Calculated properties

1. zirconium silicon selenide (P4/nmm): DFT (PBEsol) (remark: doubtful) c-axis length 8.312 Å; vs observed: a = 3.63, c = 8.36 Å (PbFCl type, X-ray diffraction)
2. Ru3Sr2BaO9 (P4/mmm), biaxially strained by -0.8% in the (100) plane: DFT (PBEsol) D(E) averaged from about 0.4 eV below to about 0.4 eV above EF 0.805 states/eV per atom, strain energy 8.175 meV per atom, mean in-plane stress σ∥ (positive = tensile) 0.667 GPa
3. calcium ruthenium trioxide (I4/mcm), keeping the SrRuO3 lattice: DFT (r2SCAN) magnetic moment per atom 0.40 μB per atom
4. Pd6CoPt (R-3m): PET-OMat-S (machine-learned potential) (remark: without LO-TO splitting) highest optical phonon frequency at Γ 195 cm-1
5. AlGaY2O6 (Cm): SevenNet-l3i5+D3(BJ) (machine-learned potential) frequency of the lowest Γ-point optical mode (negative values denote imaginary frequencies) -74.15 cm-1
6. Al3PAs2 (Imm2): DFT (PBE) cell volume per atom 22.7 A^3/atom
7. AuGaSSe (R3m): PBE+D3(BJ) cell volume per atom 21.6 A^3/atom
8. Pb2SnSeTe2 (Imm2): DFT (PBEsol) (remark: doubtful: it includes the strain energy of another functional's geometry) formation energy from the elements -0.36 eV per atom
9. platinum: WC cell volume per atom 15.1 A^3/atom; vs observed: volume 15.09 Å³/atom (diffraction)
10. TiSiC2 (P3m1), uniaxial strain ∥ [0001]: -0.5%: DFT (PBEsol) strain energy 0.110 meV per atom, σ (uniaxial, tension positive) -0.556 GPa
11. InAgPdFe (F-43m): LAK density of states at the Fermi energy 0.438 states/eV per atom, mean Fermi velocity ⟨vF⟩ 5.603 10⁵ m/s, degree of spin polarisation around EF -41.18 %, largest local spin magnetic moment μ_spin 3.311 μ_B
12. CoMnSi (Pnma): DFT (PBE) (remark: doubtful: it includes the strain energy of another functional's geometry) formation energy from the elements -0.43 eV per atom